* In1 Te2 Y3 (Immm, #71), temperature: 300, mass of: Te, mass: 16.0: Boltzmann equation in the hybrid HSE06, with Te's mass set to 16 (remark: without scattering by electrons; metallic, and in good metals electrons carry most of the heat; the lattice part leaves out scattering by electrons, so may be too high) orientationally averaged κ_ph at T = 300 K from the BTE with HSE06 force constants and an artificial mass for one element 13.18 W/(m·K), largest principal value of the HSE06 BTE lattice thermal conductivity tensor at 300 K after mass substitution on one element 23.68 W/(m·K), lattice thermal conductivity along the least conductive direction at 300 K (BTE, HSE06, atomic mass of one element changed) 7.37 W/(m·K), κ_ph along the most conductive direction divided by κ_ph along the least conductive at 300 K (Peierls–Boltzmann equation, HSE06, one element's mass artificially changed) 3.21, average κ_L without isotope scattering at 300 K (HSE06 BTE, one element's mass modified) 13.23 W/(m·K), a-axis phonon thermal conductivity κ_ph at T = 300 K from HSE06 Boltzmann transport with one element's mass artificially changed 8.48 W/(m·K)
* (101)-oriented Br6 Ir1 Mg1 surface (C2, #5): r²SCAN work function Φ 6.66 eV
* (100)-oriented Ta1 Tc1 surface (Pm-3m, #221): r²SCAN work function Φ 3.12 eV
* Zn2PN3 (Cmc21): derived from AMSET without the carriers' screening of phonons (r2SCAN's bands fitted to HSE06's, with spin-orbit coupling), and from the phonons' Boltzmann equation (r2SCAN) maximum n-type thermoelectric figure of merit at 900 K (κ_L scaled from 300 K) 0.0366
* Ba1 In2 Sb4 (Pnma, #62): r2SCAN+rVV10 calculated Kane energy E_P of the lowest direct interband transition 0.05 eV
* Fe7 In1 N2 (Fm-3m, #225): r²SCAN magnetic moment 1.76 μ_B/atom
* Ca1 O3 Pt1 (Cmcm, #63), temperature: 300, mass of: Pt, mass: 28.1: Boltzmann equation in r2SCAN, with Pt's mass set to 28.1 κ_l,avg (300 K, BTE, r2SCAN, mass of one element modified) 25.47 W/(m·K), lattice thermal conductivity along the most conductive direction at 300 K (BTE, r2SCAN, atomic mass of one element changed) 40.60 W/(m·K), lowest directional κ_L at 300 K (r2SCAN, phonon BTE, mass of one element altered) 14.42 W/(m·K), lattice thermal conductivity anisotropy κ_max/κ_min at 300 K with one element's mass changed (BTE, r2SCAN) 2.82, κ_lat (avg., isotopically pure, 300 K, r2SCAN-BTE, mass of one element modified) 25.88 W/(m·K), average phonon linewidth-to-frequency ratio at 300 K from the r2SCAN Boltzmann transport equation with the mass of one element modified 0.75 %
* O6 Pt3 Zn1 (Cmmm, #65): r2SCAN+U magnetic moment 0.00 μ_B/atom
* Cr1 Fe1 O6 Te1 (P4_2nm, #102), start: r²SCAN: spin-polarised G0W0 from r2SCAN energy of the lowest unoccupied d state above the CBM (G0W0 from r2SCAN) 0.00 eV
* Ti3Mn (Immm): r2SCAN+rVV10 shear modulus of elasticity 76 GPa, elastic modulus 194 GPa
* O1 Sb1 Sc2 (Pmmn, #59): linear response in PBEsol (remark: relaxed again into space group P4/nmm) electron-phonon coupling constant λ 0.36
* Ag3O (P-31m): GGA-PBEsol volume per atom 14.8 Å³ per atom [experiment: volume = 15.16 Å³/atom (diffraction)]